At the B3LYP level, Bi$_{7}$AlGeSi$_{7}$O$_{28}$ in P1, #1 shows a net moment of 0.00 μB/atom.
According to DFT-r2SCAN, Zn$_{16}$Sn$_{8}$Si$_{8}$P$_{31}$H in P1, #1 has a density of 3.99 g/cm³, an energy above competing phases of 27 meV/atom and a cohesive energy of 3.34 eV/atom.
At the DFT-r2SCAN level, the (011) surface of Ru3OsGeSi3 in P21 (remark: may be polar) shows a surface energy of 2.20 J/m2.
According to DFT-r2SCAN, Y5TaN6 in C2/m has a surface energy of the lowest termination of the easiest face of 1.17 J/m² and a work function of the lowest termination of the easiest face of 1.58 eV.
Experiment gives Ta2Se (P4/nmm) a band gap of 0 eV (a metal, no gap). According to r²SCAN+D4, Ta$_{2}$Se in P4/ncc, #130 has a calculated band gap of 0.00 eV.
According to DFT-r2SCAN, the PdPtB (110) surface in P2$_{1}$2$_{1}$2$_{1}$, #19 has an adsorption energy of whole H2 in r2SCAN of -0.59 eV.
According to DFT-r2SCAN, Co$_{10}$Pt$_{20}$BP$_{4}$ in P4/m, #83 has a largest atomic moment of 2.34 μB, a magnetisation of 0.58 T, a size of the spin polarisation at Fermi level of 40 % and a lead of parallel spins over the best other order of 14 meV per magnetic atom.
According to r²SCAN+D4, BSe in Cmc21 has a density of 4.47 g/cm³ and an energy above competing phases of -51 meV/atom.
According to r²SCAN+rVV10, NiGaS$_{2}$Cl in R3m, #160 (remark: the magnetic order is undecided) has a net moment of 0.00 μB/atom.
According to DFT-r2SCAN, TiSi$_{2}$As$_{2}$SeS in Pnma, #62 has a shear modulus of 17 GPa and a Young's modulus of 42 GPa.
When RbF (NaCl type, Fm-3m) is measured, the electronic permittivity is 1.9 (infrared reflectivity oscillator fit). At the DFT-r2SCAN level, RbF in Pm-3m shows an electronic permittivity by r2SCAN of 2.25.
According to G0W0 from r²SCAN (with r²SCAN's spin-orbit coupling added), Se$_{4}$S in C2, #5 has a calculated least direct gap by G0W0 with spin-orbit coupling of 2.44 eV and a calculated excess of the least direct gap over the band gap by G0W0 with spin-orbit coupling of 0.16 eV.